Calculated properties

We ran RPBE on the (110) surface plane of La3SiCl3 (space group I4132) (remark: on (110), C next to La, H to La and Si) and found that its activation barrier Ea for dissociating gaseous CH4 on the surface, calculated with the RPBE functional is 1.11 eV, its DFT-RPBE transition state energy for dissociative chemisorption of CH4 is 1.11 eV and its final-state energy EFS for CH4 dissociation (adjacent fragments, RPBE) is 0.46 eV.

When SnTiO4 (space group Cmmm) is calculated with an optimally tuned hybrid (PBE-based), the tuned short-range Fock exchange fraction α is 21.5 % and the mean-square spread of the Wannier orbital chosen for optimal tuning is 1.04 Å².

We ran r²SCAN on NiYSi3 (space group Cmmm) and found that its net magnetization is 0.0 μB/atom.

When Ir3Ba2O8 (space group C2/m) is calculated with r²SCAN, the mass per unit volume is 8.27 g/cc, the E_hull (compound itself excluded from the hull) is 42 meV/atom and the cohesive energy (E_coh) is 5.29 eV/atom.

We ran r²SCAN on ZnSe2 (space group P-421m) and found that its bulk modulus K is 19 GPa.

Experimentally, La4O4Se3 (Amm2) has a volume of 21.02 Å³/atom (298 K, diffraction). We ran r²SCAN on La4O4Se3 (space group Amm2) and found that its atomic volume is 21 Å³/atom.

We ran r²SCAN+rVV10 on the (103) surface plane of MoSi2-type PdZr2 and found that its surface energy is 1.8 J/m^2.

When orthorhombic ZnCu2GeS4 is calculated with HSE, the hole Fermi surface complexity factor (HSE06) is 1.4, the hole mass mh along the lowest-mass direction with the HSE06 hybrid functional is 0.41 m0, the HSE06-calculated hole mass mh along the highest-mass direction is 1.96 m0, the smallest HSE06 direct gap between the top two valence bands near the band edge is 0.16 eV, the assured p-type complexity factor at the HSE06 level is 1.4 and the assured DOS mass md* for holes from HSE06 is 1.05 m0.